{"formula": "SiTeS", "sg": "#46", "xc": "rVV10", "E_f [eV atom⁻¹]": -0.3}
{"formula": "CdZn₂SeTe₂", "sg": "#156", "xc": "HSE06", "calculated min. direct gap [eV]": 1.043}
{"formula": "LuAgSSe", "sg": "#166", "case": "under biaxial strain of +3% in the (112̄0) plane", "xc": "r2SCAN", "lowest Γ-point phonon frequency excluding acoustic modes (imaginary reported as negative) [cm^-1]": 37.61, "⟨ε_∞⟩": 7.568, "mean long-wavelength refractive index": 2.751}
{"formula": "Ga₇P₅Sb₂", "sg": "#160", "xc": "HISS", "CBM effective mass [m₀]": 0.18}
{"formula": "Ca₃Sc₄O₉", "sg": "#146", "case": "same cell size and shape as Sr₃Sc₄O₉", "xc": "r2SCAN", "remark": "without LO-TO splitting", "ω_max(Γ) [cm^-1]": 673}
{"formula": "BeCdZn₂S₄", "sg": "#160", "case": "under biaxial strain of +1.5% in the (0001) plane", "xc": "r2SCAN", "lowest Γ-point phonon frequency excluding acoustic modes (imaginary reported as negative) [cm^-1]": 43.15, "⟨ε_∞⟩": 5.338, "mean long-wavelength refractive index": 2.310, "optical anisotropy Δn (n_e − n_o)": 0.025}
{"formula": "HgGa₄P₄Se", "sg": "#160", "xc": "MS-B86bl", "calculated min. direct gap [eV]": 1.027}
{"formula": "Tl2CdPbBr6", "sg": "R3", "xc": "SevenNet-l3i5 (machine-learned potential)", "Hill-averaged shear modulus G_H [GPa]": 3.25, "modulus of elasticity (Hill average) [GPa]": 9.24, "C11 [GPa]": 27.13, "C12 [GPa]": 23.16, "C13 [GPa]": 15.82, "C33 [GPa]": 22.46}
{"formula": "Ta₂Nb₂AsBi₃", "sg": "#25", "xc": "PET-OMat-S (machine-learned potential)", "lowest Γ-point phonon frequency excluding acoustic modes (imaginary reported as negative) [cm^-1]": 39.07}
{"formula": "ZrTa₂NbB₄", "sg": "#25", "xc": "HISS+SOC", "average DOS within approximately ±0.2 eV of the Fermi level [states/eV per atom]": 0.182}
{"formula": "Bi₂SnSe₅", "sg": "#1", "xc": "optB88-vdW", "remark": "doubtful", "harmonic average of the effective mass of holes over crystal directions [m₀]": 0.599}
{"formula": "CsNaZnS₂", "sg": "#119", "xc": "HSE06", "calculated energy gap [eV]": 3.0}
{"formula": "NaLi₂TaO₄", "sg": "#12", "xc": "HSE06+BSE", "E_b^exc of the direct-exciton ground state [eV]": 1.375, "energy of the lowest optically active exciton [eV]": 3.561, "real part of the complex refractive index at 589 nm with excitonic effects": 1.984}
{"formula": "Ca₂VO₄", "sg": "#227", "xc": "r2SCAN", "maximum local spin moment [Bohr magnetons]": 0.838}
{"formula": "LaCuAl₆", "sg": "#123", "xc": "SG4", "average DOS within approximately ±0.2 eV of the Fermi level [states/eV per atom]": 0.270}
{"formula": "AgI₃", "sg": "#166", "xc": "RPA@r²SCAN", "E_f [eV atom⁻¹]": -0.3}
{"formula": "Al₄O₄I₃Br", "sg": "#8", "xc": "HSE06+D3(BJ)", "CBM effective mass [m₀]": 0.54}
{"formula": "InGa₂AlN₂As₂", "sg": "#8", "xc": "SevenNet-0 (machine-learned potential)", "remark": "doubtful: it relaxed to a cell whose proportions differ from the given one's by over 8%", "Hill-averaged shear modulus G_H [GPa]": 17.16, "modulus of elasticity (Hill average) [GPa]": 46.96, "Voigt-Reuss-Hill Poisson ratio ν_VRH": 0.368, "longitudinal sound speed in the polycrystalline material [km s⁻¹]": 3.940, "transverse acoustic velocity v_T in polycrystalline form [km s⁻¹]": 1.798, "Debye temperature from elastic constants [K]": 230.4}
{"formula": "ordered Hg₀.₅Zn₀.₅S", "sg": "#33", "xc": "r2SCAN", "remark": "without LO-TO splitting", "ω_max(Γ) [cm^-1]": 323}
{"formula": "ordered GaTe₀.₅S₀.₅", "sg": "#160", "xc": "r2SCAN", "remark": "without LO-TO splitting", "ω_max(Γ) [cm^-1]": 210}
{"formula": "BeAg₂SiTe₄", "sg": "#82", "xc": "LAK", "E_f [eV atom⁻¹]": -0.2}
{"formula": "CuAu-ordered copper indium sulfide", "sg": "#115", "xc": "HSEsol", "average volume per atom [Å3/atom]": 21, "observed": "CuInS2 (I-42d): volume = 21.22 Å³/atom (diffraction)"}
{"formula": "CdHgZn₆S₈", "sg": "#156", "xc": "PET-MAD-S 1.6 (machine-learned potential)", "remark": "without LO-TO splitting", "ω_max(Γ) [cm^-1]": 351}
{"formula": "Zn₃MoN₄", "sg": "#31", "case": "under biaxial strain of -2% in the (001) plane", "xc": "r2SCAN", "calculated energy gap [eV]": 2.4}